At the LDA (VWN) level, a sheet of MoZrTaS6 (on the lattice of MoZrTaSe6) shows a net spin moment of 0.1 μB/atom.

At the DFT (LDA) level, AuNiO2 in P63/mmc (-3% uniaxial strain along [1-100]) shows a net spin moment of 0.1 μB/atom.

According to DFT-PBE, CsYMn2O6 in P-6m2 (constrained to the RbYMn2O6 lattice) has a net spin moment of 0.6 μB/atom.

According to DFT-PBEsol, LaEuO3 in P3m1 has a net spin moment of 1.2 μB/atom.

At the PW91 level, NiFe in C2/m shows a net spin moment of 1.6 μB/atom. As measured, Fe0.5Ni0.5 (alloy, Fm-3m) has a saturation moment per atom of 1.69 μB (experimental value quoted from Swartzendruber et al.).

At the LDA+U level, MnBr2 in C2/m shows a net spin moment of 0.0 μB/atom.

At the DFT-PBEsol level, Ba2TiRuO6 in Fm-3m shows a net spin moment of 0.2 μB/atom.

According to DFT (LDA), La2RuAlO6 in I4/m (-0.5% biaxial strain in the (001) plane) has a net spin moment of 0.1 μB/atom.

According to DFT-PBE, HgMnSi in F-43m (constrained to the AuMnSi lattice) has a net spin moment of 1.4 μB/atom.

According to DFT-PBE, CdMnSe2 in I-42d has a net spin moment of 0.0 μB/atom.

At the DFT-r2SCAN level, MnZn3 in Pm-3m (remark: not the ground state) shows a net spin moment of 0.8 μB/atom.

At the HSEsol level, Be5CoO6 in Cm (remark: not the ground state) shows a net spin moment of 0.2 μB/atom.